1. La2WO6 in P212121, #19: DFT (r2SCAN) atomic volume 15 Å³ per atom [experiment: La2WO6 (Pmn21): volume 15.04 Å³/atom (298 K, diffraction)]
2. behierite (tantalum orthoborate), interstitial Au atom (Au_i): r²SCAN, against HSE06's band edges E_C − E_D 1.02 eV, acceptor ionisation energy (E_A − E_V) 4.26 eV, ionisation energy of the defect's deepest level with respect to the closer band edge 1.79 eV
3. Be3ScN3 in P63/mmc, #194: DFT (r2SCAN) ΔH_f -1.4 eV/atom
4. PdAlO4 in Cmmm, (010) surface: DFT (r2SCAN) work function φ 7.2 eV
5. CaAu in Pnma, #62: DFT (r2SCAN) computed band gap E_g 0.0 eV
6. Ti5TaAlSnO in Pmn21, #31: DFT (r2SCAN) calculated density 6.83 g/cc, cohesive energy (E_coh) 5.42 eV/atom, DOS(E_F) 0.81 per eV per atom
7. Ba2FeTiO6 in I4/mmm: DFT (r2SCAN) atomic volume 13 Å³ per atom
8. CrHf2N4 in P63/mmc, #194, neutral N vacancy (VN), N-rich conditions: DFT (r2SCAN) E_f 0.7 eV
9. SrBe2N2 in I4/mcm, #140: hybrid DFT (HSE06) net spin moment 0.0 μB per atom
10. TaSiAs in P4/nmm, #129: DFT (LDA) modulus of rigidity (G) 116 GPa, E 286 GPa
11. Rh4SnBi(120) slab in Pmn21, #31: PET-MAD ΔE_ads of undissociated CO2 (relaxed and computed with an ML potential) -0.50 eV
12. Na2Ag5CuO8 in P-4m2, #115: DFT (r2SCAN) bulk modulus B 139 GPa